Crystal & Space group & System & experiment & Method & Remark & Result \\
\hline
ZnMg2Te3 & Cc & - & - & r2SCAN+rVV10 & - & density 4.35 g/cm³; energy above competing phases 14 meV/atom; cohesive energy 2.99 eV/atom \\
HgGeTeO6 & P312 & - & - & HSE & - & calculated band gap 2.43 eV \\
GaAg2Ca & Pnma & - & - & r²SCAN & - & bulk modulus 65 GPa \\
Cd4SeS3 & Pmn2_1 & - & - & HSEsol & without LO-TO splitting & highest zone-center phonon 300 cm-1 \\
Zn4SeS3 & R3m & - & - & r2SCAN+rVV10 & - & magnetic moment 0.00 μB/atom \\
perovskite SnSrO3 & Pnma & - & band gap = 3.9 eV (powder, 295 K, UV-Vis-NIR reflectance) & HISS & - & calculated band gap by HISS 4.54 eV; calculated excess of the least direct gap over the band gap by HISS 0.04 eV \\
Ga2BaO4 & P2_1/m & - & - & r²SCAN & - & volume 13.1 Å³/atom \\
Ga2BaGeS6 & P1 & - & - & r2SCANh & - & formation energy -1.14 eV/atom \\
Ga4SnSb2Te & I-42m & temperature: 600, bands: hse06, doping: 19 & - & Boltzmann transport at a constant relaxation time (r2SCAN's bands fitted to HSE06's, with spin-orbit coupling) & - & Seebeck coefficient with 10¹⁹ holes per cm³ at 600 K from the bands alone 302 μV/K; conductivity mass with 10¹⁹ holes per cm³ at 600 K 0.35 mₑ; complexity factor with 10¹⁹ holes per cm³ at 600 K 1.8; peak power factor with holes at 600 K for 10 fs 14.3 μW/(cm K²); peak power factor with holes at 600 K for 10 fs along the best axis 14.4 μW/(cm K²); ratio of the best axis's peak power factor with holes at 600 K to the worst axis's at that doping 1.0 \\
kesterite Ag2ZnGeS4 & I-4 & pH: 7 & - & a Pourbaix diagram (r2SCAN, with tabulated energies of ions and oxides) & - & driving force to decompose in water at pH 7 and 1.23 V 3.91 eV per atom; share of its atoms other than O and H that dissolve or leave as gas at pH 7 and 1.23 V 100 %; volume of the solids with oxygen that it turns into at pH 7 and 1.23 V, over its own 0.0 \\
ScZr4N4 & I4/m & - & - & r²SCAN & - & phonon-limited resistivity at 300 K along the best direction in r2SCAN, with any correction for spin-orbit coupling 27.03 μΩ cm \\
PbSb2O6 & P-31m & wavelength: 589 & - & HSE & - & refractive index at 589 nm on HSE06's bands 1.99; birefringence at 589 nm on HSE06's bands 0.000 \\